DFT results

Hf2MoN3 [P-3m1, #164] by LDA (remark: doubtful: it includes the strain energy of another functional's geometry) → ΔEf -1.59 eV atom⁻¹
LaAlO3 [I4/mcm] by MS2 → hole effective mass (harmonic mean over directions) 1.401 m₀
InTaSe4 [P-6m2, #187], at p = 1 GPa by r2SCAN+D3(BJ) → atomic volume 23.0 Å3/atom
GeSe, two-dimensional crystal by PBE → hole effective mass (harmonic mean over directions) 1.816 m₀
HgPtF6 [R-3m] by PBEsol → ΔEf -1.33 eV atom⁻¹
Fe3Co2Pd2 [R3m, #160], -2.4% [0001] uniaxial strain by LDA → density of states within about 0.2 eV of the Fermi energy 1.452 states/eV per atom, spin polarisation near the Fermi level -25.86 %, largest atomic spin magnetic moment 2.488 μ_B, elastic strain energy 6.568 meV/atom, applied uniaxial stress (σ > 0 for tension) -7.358 GPa
Co2Ag3Cu11 [P3m1, #156], -2.4% [0001] uniaxial strain by LDA → mean transverse normal strain 0.702 %
GaAlPSb [Pmm2] by PBEsol → calculated smallest direct gap 0.342 eV
Sn2Ge5C [R3m, #160] by LDA → ΔEf 0.34 eV atom⁻¹
SmAlGe [I4_1md, #109] by LDA → density of states within about 0.2 eV of the Fermi energy 3.647 states/eV per atom, spin polarisation near the Fermi level 90.62 %, largest atomic spin magnetic moment 5.413 μ_B
Ni3S4 [Fd-3m] by PBE → calculated band-gap energy 0.00 eV
ordered Mg0.5Zn0.5F2 [Cmmm, #65] by LDA → calculated band-gap energy 4.88 eV
In5GaN6 [P3m1] by GFN1-xTB (tight binding) → atomic volume 16.6 Å3/atom
ScGaO3 [R3c, #161] by PBE → calculated band-gap energy 3.57 eV
alpha-Fe by LDA → magnetic moment per atom 2.20 μ_B/atom [measured: saturation moment per atom 2.2 μB (bcc)]
cubic perovskite SrTaO3 [Pm-3m, #221] by PBEsol → longitudinal acoustic velocity (polycrystalline average) 6.237 km s⁻¹, vt (polycrystal) 3.260 km s⁻¹, elastic-constant Debye temperature TD 461.5 K